Computed values

ordered PbS0.125Se0.875 (Amm2, orthorhombic)
functional: rev-vdW-DF2
mass per unit volume: 8.005 g/cm3
mean nearest-neighbour (NN) spacing: 3.026 Å
a-axis length: 12.29 Å
unit-cell edge length b: 8.695 Å
lattice parameter c: 8.705 Å
average distance from the Pb site to its 3 nearest neighbors: 3.045 Å

TiNb (I4_1/amd, tetragonal)
functional: PET-MAD-S 1.6 (machine-learned potential)
atomic volume: 18 Å³ per atom

ordered Hf0.5Zr0.5N (P-6m2, hexagonal)
functional: LDA
near-Fermi-level density of states (DOS, window half-width ≈ 0.2 eV): 0.273 states/eV per atom
mean Fermi speed: 5.927 10⁵ m/s

Mo4S7Se (Cm)
functional: PET-OMAD-S+D3(BJ) (machine-learned potential)
lowest zone-center optical phonon frequency (negative if imaginary): 38.76 cm-1

anti-K2NiF4-type Sr4P2O
functional: PBE
ΔH_f: -1.6 eV per atom

ZnSe, +3% biaxial strain in (111), no Poisson relaxation
functional: PET-OMat-S (machine-learned potential)
strain energy per atom: 16.98 meV/atom
average of the two in-plane principal stresses (tension taken as positive): 3.545 GPa

ordered W0.75Mo0.25Se2 (Imm2, orthorhombic), +0.5% isotropic strain within the (001) plane
functional: r²SCAN+rVV10
m_h* (harmonic average over directions): 0.820 m_0

matlockite (PbFCl) (P4/nmm, tetragonal)
functional: r²SCAN
calculated E_g: 3.9 eV
lab value: band gap 5.2 eV (single crystal, reflection spectroscopy)

Ba2OTe (R-3m, rhombohedral)
functional: PBE
ΔH_f: -2.0 eV per atom

YPd3Ge (P4mm, tetragonal), +3% isotropic strain within the (001) plane
functional: PBEsol
perpendicular strain ε_⊥ along the (001) normal: -3.230 %

Ba2TiSnO6 (Pmm2, orthorhombic), uniaxial strain ε = +1% along [001]
functional: PBE
first-shell O bond distance (max.): 2.119 Å
mean lateral strain ε_lat: -0.217 %

NbMoN2 (P-6m2, hexagonal)
functional: PBEsol
remark: without LO-TO splitting
maximum zone-center phonon frequency (no LO-TO splitting): 583 cm-1

Co (Im-3m, cubic)
functional: WC
atomic volume: 11 Å³ per atom
lab value: Co (Fm-3m): volume 11.13 Å³/atom (diffraction)

VNbC2 (Imma, orthorhombic)
functional: PBE
near-Fermi-level density of states (DOS, window half-width ≈ 0.4 eV): 0.484 states/eV per atom

TaW2MoSe8 (Pmm2, orthorhombic), +2% biaxial strain in (010), no Poisson relaxation
functional: GFN1-xTB (tight binding)
near-Fermi-level density of states (DOS, window half-width ≈ 0.4 eV): 0.287 states/eV per atom
strain energy per atom: 8.578 meV/atom
average of the two in-plane principal stresses (tension taken as positive): 3.499 GPa

Co3Cu (Cmmm, orthorhombic)
functional: PET-OMat-S (machine-learned potential)
lowest zone-center optical phonon frequency (negative if imaginary): 97.26 cm-1